First-principles data

## BaHfS3 in C2/m
HSE06 results
calculated bandgap energy: 1.27 eV

## kesterite-type copper zinc germanium selenide
HSE06 results
calculated bandgap energy: 1.15 eV
experimental value: band gap = 1.38 eV (powder, diffuse reflectance)

## TaRh2B4 in Immm, #71, +1.5% uniaxial strain along [001]
HSE06 results
calculated bandgap energy: 0.00 eV

## ZnPb5Se6 in C2/m, #12, on the lattice of CdPb5Se6
SOGGA11-X results
calculated bandgap energy: 2.79 eV

## Ta2Ti in I4/mmm, #139
r²SCAN results
calculated bandgap energy: 0.00 eV

## InAlB2P4 in Pmm2
r2SCANh results
calculated bandgap energy: 1.18 eV

## wurtzite BeS in P63mc, at 8 GPa
GGA-PBEsol results
calculated bandgap energy: 3.14 eV
experimental value: BeS (F-43m) at ambient pressure: band gap = 5.5 eV

## ordered In0.5Ga0.5S in R3m, #160, +1% uniaxial strain along [0001]
r2SCAN+D4 results
calculated bandgap energy: 1.60 eV

## NaTaOCl4 in C2, #5, -0.8% biaxial strain in the (100) plane
DD-RSH-CAM results
calculated bandgap energy: 5.22 eV

## chalcopyrite cadmium tin arsenide, +1.6% biaxial strain in the (110) plane, other dimensions held
LDA results
calculated bandgap energy: 0.00 eV
experimental value: unstrained CdSnAs2 (I-42d): band gap = 0.26 eV

## WGe5C6 in C222, #21, at 6 GPa
HSEsol results
calculated bandgap energy: 0.00 eV

## ScAl2N3 in Imm2
HSE06 results
calculated bandgap energy: 3.73 eV

## LuMgNO in P4/mmm, #123, +2% biaxial strain in the (110) plane
HSE06 results
calculated bandgap energy: 2.09 eV

## Ag2ZnPbTe4 in I-42m, #121
HSE06 results
calculated bandgap energy: 0.00 eV

## PdP2O6 in Pmna, +1.5% uniaxial strain along [100]
HLE17 results
calculated bandgap energy: 1.86 eV

## orthorhombic tridymite (silica) in C222_1, #20, -0.8% uniaxial strain along [100]
AM05 results
calculated bandgap energy: 5.78 eV
experimental value: unstrained SiO2 (amorphous, fused silica): band gap = 9.0 eV (298 K)

## LaSeCl in Pnma
GGA-PBEsol results
calculated bandgap energy: 1.14 eV

## In4Al4NAs7 in R3m, at 1 GPa
HISS results
calculated bandgap energy: 0.36 eV

## zinc-blende CdS in F-43m, +2.25% shear strain between [001] and [110]
HSE06 results
calculated bandgap energy: 2.09 eV
experimental value: unstrained CdS (cubic, F-43m): band gap = 2.41 eV

## Fe2Al3 in I4/mmm, #139
PBEsol+DMFT results
calculated bandgap energy: 0.00 eV

## AgAl in P2/m, #10
HSE06 results
calculated bandgap energy: 0.00 eV

## CsHS in P21/m, +0.5% biaxial strain in the (010) plane
r²SCAN results
calculated bandgap energy: 3.65 eV

## ordered Mg0.5Cd0.5S in R3m, #160, +1.5% biaxial strain in the (0001) plane
DD-PBE0 results
calculated bandgap energy: 3.23 eV

## CaYIr2Ga in Imm2, #44, +4.5% shear strain between [001] and [100]
HSE06 results
calculated bandgap energy: 0.00 eV

## ZrGa2Ge in I4/mmm
r2SCAN+rVV10 results
calculated bandgap energy: 0.00 eV

## Mg5Co in P4/mmm, #123
SCAN results
calculated bandgap energy: 0.00 eV

## MgZnO2 in P4/nmm, 4 + 4 superlattice
HSE06 results
calculated bandgap energy: 3.43 eV
experimental value: Mg0.5Zn0.5O (alloy): band gap = 4.5 eV (film, metastable solid solution)

## ordered Ga0.5Al0.5P0.5Sb0.5 in Pmm2, #25
B3LYP results
calculated bandgap energy: 1.30 eV

## InTaO4 in Cmmm, -1% uniaxial strain along [100]
HLE17 results
calculated bandgap energy: 2.71 eV

## 3R-tungsten diselenide, +1% biaxial strain in the (0001) plane, other dimensions held
HSE06+D3(BJ) results
calculated bandgap energy: 1.29 eV
experimental value: unstrained WSe2 (2H): band gap = 1.2 eV (indirect, bulk, approximate)

## ordered Mg0.5Hg0.5PbTe2 in Pm, #6, on the lattice of MgCd2HgTe4
HSE06 results
calculated bandgap energy: 0.00 eV

## MgZrTeO6 in P312, #149, +3% biaxial strain in the (11-20) plane
HSE06 results
calculated bandgap energy: 4.28 eV